We ran PBE on Rb2Mn6Se7 in C2/m, monoclinic and found that its maximum atomic magnetic moment μ_max is 3.72 μB, its μ_0M_s is 0.00 T and its FM stabilisation energy against the most favourable competing order is -514 meV per magnetic atom.
We ran PBE on BaEuSc2O5 in P4/mmm and found that its maximum atomic magnetic moment μ_max is 6.53 μB, its μ_0M_s is 0.00 T, its Fermi-level spin polarization magnitude is 0.0 % and its FM stabilisation energy against the most favourable competing order is -1 meV per magnetic atom.
When CeScSi-type GdTiGe is calculated with PBE, the maximum atomic magnetic moment μ_max is 7.22 μB, the μ_0M_s is 1.57 T, the Fermi-level spin polarization magnitude is 8 % and the FM stabilisation energy against the most favourable competing order is 16 meV per magnetic atom. Measurements on it find a saturation moment per atom of 2.333 μB (polycrystal, 10 K, saturation magnetisation).
When LaZrAs in I4/mmm, tetragonal is calculated with r2SCAN, the maximum atomic magnetic moment μ_max is 0.22 μB, the μ_0M_s is 0.00 T, the Fermi-level spin polarization magnitude is 0.0 % and the FM stabilisation energy against the most favourable competing order is -3 meV per magnetic atom.
We ran r2SCAN on Ca4MnS5 in P4/nmm, tetragonal and found that its maximum atomic magnetic moment μ_max is 3.90 μB, its μ_0M_s is 0.00 T and its FM stabilisation energy against the most favourable competing order is -569.8 meV per magnetic atom.
We ran r2SCAN on Mn3Ni4Al in P4/mmm, tetragonal and found that its maximum atomic magnetic moment μ_max is 3.78 μB, its μ_0M_s is 1.71 T, its Fermi-level spin polarization magnitude is 21 % and its FM stabilisation energy against the most favourable competing order is 44 meV per magnetic atom.
When RbCo2F6 in P4/nmm is calculated with r2SCAN+U, the maximum atomic magnetic moment μ_max is 3.07 μB, the μ_0M_s is 0.09 T and the FM stabilisation energy against the most favourable competing order is -85 meV per magnetic atom.
When MnCr2Se3S in Cm, monoclinic is calculated with r2SCAN, the maximum atomic magnetic moment μ_max is 4.20 μB, the μ_0M_s is 0.00 T and the FM stabilisation energy against the most favourable competing order is -20 meV per magnetic atom.
We ran r2SCAN+rVV10 on PbFeSbBr7 in P-1 (remark: the magnetic order is undecided) and found that its maximum atomic magnetic moment μ_max is 3.58 μB, its μ_0M_s is 0.15 T and its FM stabilisation energy against the most favourable competing order is 0.0 meV per magnetic atom.
We ran r2SCAN on MnFeSe2 in P-4m2 and found that its maximum atomic magnetic moment μ_max is 4.29 μB and its μ_0M_s is 1.05 T.
We ran r2SCAN+U on MnV2O5 in Cmcm and found that its maximum atomic magnetic moment μ_max is 3.94 μB, its μ_0M_s is 0.00 T and its FM stabilisation energy against the most favourable competing order is -12.4 meV per magnetic atom.
When Li4Ni2Cr3O9 in C2, monoclinic is calculated with r2SCAN+U, the maximum atomic magnetic moment μ_max is 2.31 μB, the μ_0M_s is 0.91 T, the Fermi-level spin polarization magnitude is 100 % and the FM stabilisation energy against the most favourable competing order is 15 meV per magnetic atom.
We ran r2SCAN+rVV10 on MnVO3 in R-3 and found that its maximum atomic magnetic moment μ_max is 3.89 μB and its μ_0M_s is 0.00 T.
When Ac2NiFeO6 in Fm-3m, cubic is calculated with r2SCAN, the maximum atomic magnetic moment μ_max is 3.29 μB, the μ_0M_s is 0.00 T, the Fermi-level spin polarization magnitude is 0.0 % and the FM stabilisation energy against the most favourable competing order is -13.5 meV per magnetic atom.
We ran PBE on ordered EuTe0.5S0.5 in R-3m, rhombohedral and found that its maximum atomic magnetic moment μ_max is 6.77 μB, its μ_0M_s is 1.37 T, its Fermi-level spin polarization magnitude is 88 % and its FM stabilisation energy against the most favourable competing order is 8 meV per magnetic atom.
We ran r2SCAN+rVV10 on Mn2PtBe2 in I4/mmm, tetragonal and found that its maximum atomic magnetic moment μ_max is 3.50 μB, its μ_0M_s is 0.00 T, its Fermi-level spin polarization magnitude is 0.0 % and its FM stabilisation energy against the most favourable competing order is -70 meV per magnetic atom.
When Ag2CrF6 in C2/m is calculated with r2SCAN+U (remark: the magnetic order is undecided), the maximum atomic magnetic moment μ_max is 1.76 μB, the μ_0M_s is 0.19 T and the FM stabilisation energy against the most favourable competing order is 2 meV per magnetic atom.
We ran r2SCAN+U on SrCoTc2O6 in R3 and found that its maximum atomic magnetic moment μ_max is 2.61 μB, its μ_0M_s is 0.30 T and its FM stabilisation energy against the most favourable competing order is -185 meV per magnetic atom.
When CsCuMnF6 in C2/c, monoclinic is calculated with r2SCAN (remark: the magnetic order is undecided), the maximum atomic magnetic moment μ_max is 3.19 μB, the μ_0M_s is 0.00 T and the FM stabilisation energy against the most favourable competing order is -42 meV per magnetic atom.
We ran r2SCAN on La2CuGaO6 in P2_1/c, monoclinic and found that its maximum atomic magnetic moment μ_max is 0.99 μB, its μ_0M_s is 0.00 T and its FM stabilisation energy against the most favourable competing order is -43 meV per magnetic atom.
We ran r2SCAN on SrLaMgRuO6 in P2_1/m, monoclinic and found that its maximum atomic magnetic moment μ_max is 1.52 μB, its μ_0M_s is 0.00 T and its FM stabilisation energy against the most favourable competing order is -35 meV per magnetic atom.
We ran PBE on Nb3Mn in Pm-3n, cubic and found that its maximum atomic magnetic moment μ_max is 1.79 μB, its μ_0M_s is 0.00 T, its Fermi-level spin polarization magnitude is 0.0 % and its FM stabilisation energy against the most favourable competing order is -35 meV per magnetic atom.
We ran HSE06 on Rb2HgNiCl6 in I4/mmm, tetragonal and found that its maximum atomic magnetic moment μ_max is 1.68 μB, its μ_0M_s is 0.00 T and its FM stabilisation energy against the most favourable competing order is -34 meV per magnetic atom.
When ScTc3C in Pm-3m, cubic is calculated with r2SCAN, the maximum atomic magnetic moment μ_max is 0.51 μB, the μ_0M_s is 0.39 T, the Fermi-level spin polarization magnitude is 12 % and the FM stabilisation energy against the most favourable competing order is 28 meV per magnetic atom.
We ran PBE on Zr2MnCo4Al in I4_1/amd, tetragonal and found that its maximum atomic magnetic moment μ_max is 3.36 μB, its μ_0M_s is 0.64 T, its Fermi-level spin polarization magnitude is 75 % and its FM stabilisation energy against the most favourable competing order is 64 meV per magnetic atom.
We ran r2SCAN+rVV10 on Mn4O3Se in P-4m2 and found that its maximum atomic magnetic moment μ_max is 3.84 μB, its μ_0M_s is 0.00 T and its FM stabilisation energy against the most favourable competing order is -283.8 meV per magnetic atom.
We ran r2SCAN+U on CrB2O4 in P21/c and found that its maximum atomic magnetic moment μ_max is 3.07 μB, its μ_0M_s is 0.00 T and its FM stabilisation energy against the most favourable competing order is -21 meV per magnetic atom.
We ran r2SCAN on LiCrTi2O6 in R3 and found that its maximum atomic magnetic moment μ_max is 2.35 μB.
When NaMnP in P4/nmm, tetragonal is calculated with HSE06, the maximum atomic magnetic moment μ_max is 4.13 μB and the μ_0M_s is 0.00 T. In experiments on it, the ordered moment is 3.65 μB (PbFCl type, for Mn, extrapolated to 0 K).
When GdFe2Ni3 in P6/mmm is calculated with PBE, the maximum atomic magnetic moment μ_max is 7.06 μB, the μ_0M_s is 0.08 T, the Fermi-level spin polarization magnitude is 57 % and the FM stabilisation energy against the most favourable competing order is -15 meV per magnetic atom.
We ran r2SCAN+U on iron oxyfluoride in P4/mbm, tetragonal and found that its maximum atomic magnetic moment μ_max is 3.83 μB, its μ_0M_s is 0.00 T and its FM stabilisation energy against the most favourable competing order is -265 meV per magnetic atom. When FeOF (tetragonal, P42/mnm) is measured, the ordered moment is 4.8 μB (for Fe, neutron diffraction).
When post-spinel NaV2O4 is calculated with r2SCANh, the maximum atomic magnetic moment μ_max is 1.20 μB, the μ_0M_s is 0.50 T and the FM stabilisation energy against the most favourable competing order is 13 meV per magnetic atom.